GGA-PBEsol run on Co₄Ni₄N (space group I4/mmm, tetragonal) finished: length of lattice vector a = 4.987 Å, cell parameter along the c axis = 7.196 Å, density = 8.991 g/cc, average nearest-neighbor distance = 1.988 Å, min. Ni–1NN distance = 1.865 Å, first-shell Ni bond distance (max.) = 2.520 Å
GGA-PBEsol run on Co₃Sn₄ (space group C2/m, monoclinic), FM spin arrangement finished: length of lattice vector a = 12.15 Å, lattice constant b = 3.989 Å, cell parameter along the c axis = 5.157 Å, density = 8.992 g/cc, average nearest-neighbor distance = 2.535 Å, conventional unit-cell parameter β = 105.7 degrees
HSE run on PbSnMgTe₃ (space group Imm2, orthorhombic) finished: length of lattice vector a = 4.423 Å, lattice constant b = 6.343 Å, cell parameter along the c axis = 13.30 Å, density = 6.525 g/cc, average nearest-neighbor distance = 3.047 Å, min. Sn–1NN distance = 3.077 Å
r²SCAN run on Cd₂Hg₃S₂Se₃ (space group Cm, monoclinic), -2.4% (100) biaxial strain finished: length of lattice vector a = 14.29 Å, lattice constant b = 4.193 Å, cell parameter along the c axis = 10.25 Å, density = 6.852 g/cc, average nearest-neighbor distance = 2.579 Å, min. S–1NN distance = 2.530 Å
GGA-PBEsol run on Zn₂SeTe (space group P-4m2, tetragonal) finished: length of lattice vector a = 4.147 Å, cell parameter along the c axis = 5.842 Å, density = 5.576 g/cc, average nearest-neighbor distance = 2.507 Å
r²SCAN run on Zr3Ir2PdZnIn2 (space group Amm2) finished: length of lattice vector a = 3.424 Å, lattice constant b = 12.95 Å, cell parameter along the c axis = 7.507 Å, density = 10.57 g/cc, average nearest-neighbor distance = 2.695 Å
r²SCAN run on LuVO₃ (space group Pnma, orthorhombic), under 15 GPa pressure finished: length of lattice vector a = 5.564 Å, lattice constant b = 7.307 Å, cell parameter along the c axis = 5.052 Å, density = 8.857 g/cc, average nearest-neighbor distance = 1.988 Å, min. Lu–1NN distance = 2.142 Å; vs expt.: LuVO3 (Pnma): a = 5.561 Å (quoted experimental value, on the paper's own axes)
r²SCAN run on Nb₂W₄Mo₃ (space group P-3m1, trigonal) finished: length of lattice vector a = 4.512 Å, cell parameter along the c axis = 8.294 Å, density = 13.73 g/cc, average nearest-neighbor distance = 2.743 Å